| crystal | symmetry | theory | remark | calculated bandgap energy [eV] | experiment |
|---|---|---|---|---|---|
| trigonal ordered MoTe<sub>1.5</sub>Se<sub>0.5</sub> | No. 156 | DD-RSH-CAM with spin-orbit coupling | - | 0.91 | - |
| In15AlSb16 | Cm | r2SCANh | - | 0.63 | - |
| alpha-LiPrW<sub>2</sub>O<sub>8</sub> | - | hybrid DFT (HSE06) | 4f levels left out | 4.99 | - |
| tetragonal AgZn<sub>2</sub>InTe<sub>4</sub> | No. 121 | DD-r2SCANH with spin-orbit coupling | - | 1.42 | - |
| trigonal BaSrV<sub>4</sub>N<sub>8</sub> | No. 162 | hybrid DFT (HSE06) | - | 2.27 | - |
| SmSb₃Se₆ | P2₁/m, monoclinic | hybrid DFT (HSE06) | 4f levels left out | 1.06 | - |
| monoclinic Ba<sub>2</sub>Cu<sub>2</sub>ZrS<sub>5</sub> | No. 12 | HSE06+D3 | - | 0.88 | - |
| cubic ordered Sn<sub>0.125</sub>Ge<sub>0.875</sub> | No. 215 | BEEF-vdW | - | 0.00 | Sn0.125Ge0.875 (alloy, Fd-3m): band gap 0.46 eV (film, 295 K, photoluminescence peak) |
| SrInP | P4/nmm | DFT (r2SCAN) | - | 0.00 | - |
| hexagonal LiBC | No. 194 | hybrid DFT (HSE06) | - | 1.62 | - |
| monoclinic Ga<sub>3</sub>SiCN<sub>3</sub> | No. 6 | hybrid DFT (HSE06) | - | 3.82 | - |
| tetragonal ordered BeTe<sub>0.5</sub>Se<sub>0.5</sub> | No. 115 | hybrid DFT (HSE06) | - | 2.60 | - |